Calculated properties

Calculations on niobium tungsten molybdenum sulfide (NbWMo2S8) (Cm) (at 1.5 GPa) with PBE+D3(BJ) yield a lattice constant a of 24.13 Å, a lattice constant b of 3.178 Å, a lattice constant c of 5.510 Å, a density of 5.855 g/cm³, a mean distance to the nearest neighbour of 2.404 Å and a shortest distance from Mo to its first shell of neighbours of 2.399 Å.
Calculations on α-zirconium monosilicide (+1.5% biaxial strain in the (010) plane) with PET-OMAD-S (machine-learned potential) yield a volume of 17.6 Å³/atom. Experimentally, unstrained ZrSi (Pnma) has a volume of 17.41 Å³/atom (diffraction).
Calculations on an ultrathin sheet of TlGaS2 (thallium thiogallate) (+1% biaxial strain in its plane) with PET-MAD-S 1.6 (machine-learned potential) yield an energy relative to the unstrained cell of 1.500 meV/atom and a mean in-plane stress, positive in tension of 0.757 N/m.
With PBEsol, we obtain for Co3Pd3In2Sn2 (Pmm2) (on the lattice of Co3Pd3In2Bi2) a density of states within about 0.2 eV of the Fermi level of 0.938 states/eV per atom, a spin polarisation near the Fermi level of -40.97 % and a largest spin moment on one atom of 1.345 μB.
Calculations on 1T-platinum(IV) selenide with PBE+D3(BJ) yield a volume of 19.8 Å³/atom. In the lab, PtSe2 (P-3m1) shows a volume of 20.18 Å³/atom (diffraction).
Calculations on InB7N8 (Cmm2) with HSE06@PBE yield a calculated band gap of 3.88 eV.
With PBEsol, we obtain for the K-Zn-Bi compound KZnBi (P4/nmm) a lowest optical phonon at the zone centre (negative if imaginary) of 20.95 cm⁻¹.
Calculations on lithium cadmium fluoride (LiCdF3) (Pm-3m) with PBEsol yield a density of 3.548 g/cm³, a mean distance to the nearest neighbour of 2.357 Å, a lattice constant a of 4.354 Å and a mean distance from the Li site to its 12 nearest neighbours of 3.079 Å.
Calculations on ScAlO3 (scandium orthoaluminate) (R-3) (R3 order with 64% unlike pairs) with rigid-ion Morse (force field) yield a volume of 10.0 Å³/atom. In experiments on ScAlO3 (Pnma), the volume is 9.30 Å³/atom (293 K, diffraction).
Calculations on cesium palladium carbide (Cs2PdC2) (P-3m1) (at 1 GPa) with PBE yield a lowest optical phonon at the zone centre (negative if imaginary) of 27.34 cm⁻¹.
Calculations on Li4AsH (I4_1/a) (-2.25% uniaxial strain along [001], other dimensions held) with PET-MAD-S 1.6+D3(BJ) (machine-learned potential) yield an energy relative to the unstrained cell of 1.879 meV/atom and a uniaxial stress, positive in tension of -1.827 GPa.
Calculations on Ti2Si3C3Sn2 (R3m) with rev-vdW-DF2 yield a net moment of 0.06 μB/atom.
With PBE, we obtain for the Pd-Au-Sn compound PdAuSn8 (C222) (at 4 GPa) (remark: doubtful) a density of states at the Fermi level of 0.441 states/eV per atom.
Calculations on TaTi3C4 (P-43m) with PET-OMat-S (machine-learned potential) yield a volume of 13.5 Å³/atom.
With PBE, we obtain for Ge2COS (Cc) (-0.75% biaxial strain in the (001) plane) a hole mass (harmonic mean over directions) of 1.679 m_e, an energy relative to the unstrained cell of 0.809 meV/atom and a mean in-plane stress, positive in tension of -0.884 GPa.
Calculations on an ultrathin sheet of Pt2SnS2Te3Se (+2.4% uniaxial strain along a shortest lattice vector, other dimensions held) with r2SCAN+rVV10 yield an energy relative to the unstrained cell of 5.386 meV/atom and a uniaxial stress, positive in tension of 1.745 N/m.
With PBEsol, we obtain for NaBiS2 (sodium bismuth disulfide) (R-3m) (+2.25% biaxial strain in the (0001) plane) a volume of 24.0 Å³/atom.
Calculations on ordered Cd0.5Mg0.5O (P3m1) with PBE yield a calculated band gap of 0.81 eV.
With SCAN, we obtain for hafnium vanadium oxide (HfV3O8) (Pm) a largest spin moment on one atom of 1.119 μB.
Calculations on LiBSiO4 (I-4) with PBEsol (remark: without LO-TO splitting) yield a top optical phonon of 976 cm-1.
Calculations on K3PBr6 (Fm-3m) with SevenNet-0 (machine-learned potential) (remark: without LO-TO splitting) yield a top optical phonon of 262 cm-1.
Calculations on CoPtGeSi (Pmc2_1) with MACE-MPA-0 (machine-learned potential) yield a bulk modulus of 175 GPa.
With PBE, we obtain for InP3O9 (indium metaphosphate) (Cc) (-0.8% biaxial strain in the (001) plane) (remark: doubtful) a hole mass (harmonic mean over directions) of 3.071 m_e.
Calculations on ordered Mg0.5Zn0.5S5 (C2/m) with PBE0@PBE yield a calculated band gap of 2.55 eV.